GGA-PBEsol run on InBPSb in R3m finished: formation energy = 0.12 eV per atom
GGA-PBE run on BAlN2 in P-4m2 (remark: doubtful) finished: hole mass (harmonic mean over directions) = 0.715 m_e
r2SCAN+D3(BJ) run on GeSiC2 in P-6m2, -3% uniaxial strain along [1-100] (remark: doubtful) finished: hole mass (harmonic mean over directions) = 0.921 m_e
GGA-PBEsol run on fluorite cadmium fluoride, +0.75% biaxial strain in the (001) plane finished: volume = 13.1 Å³ per atom [lab value: unstrained CdF2 (Fm-3m): volume 13.03 Å³/atom (diffraction)]
vdW-DF-cx run on gamma-titanium aluminide in P4/mmm, at 4 GPa finished: volume = 15.4 Å³ per atom
PET-OMAD-S (machine-learned potential) run on KYS2 in R-3m finished: bulk modulus = 44 GPa
GGA-PBEsol run on GeC7 in P-43m finished: formation energy = 0.68 eV per atom
PET-OMat-S (machine-learned potential) run on MoTaC2 in P-3m1 finished: elastic constant C44 = 191.1 GPa, Poisson's ratio (Hill average) = 0.259, longitudinal speed of sound in a polycrystal = 6.814 km/s, transverse speed of sound in a polycrystal = 3.887 km/s, elastic Debye temperature = 576.1 K
PBEsol+SOC run on lithium arsenide in P6_3/mmc, on the lattice of Li3P finished: hole mass (harmonic mean over directions) = 0.473 m_e
GGA-PBEsol run on YAlN2 in P3m1, -1.5% biaxial strain in the (0001) plane finished: longitudinal speed of sound in a polycrystal = 6.761 km/s, transverse speed of sound in a polycrystal = 3.005 km/s, elastic Debye temperature = 419.9 K
GGA-PBEsol run on ScCuS2 in P3m1, +1.6% uniaxial strain along [0001] (remark: without LO-TO splitting) finished: highest zone-center phonon frequency = 366 cm⁻¹
RPBE run on hexagonal La2O3 in P-3m1 (remark: doubtful) finished: hole mass (harmonic mean over directions) = 1.931 m_e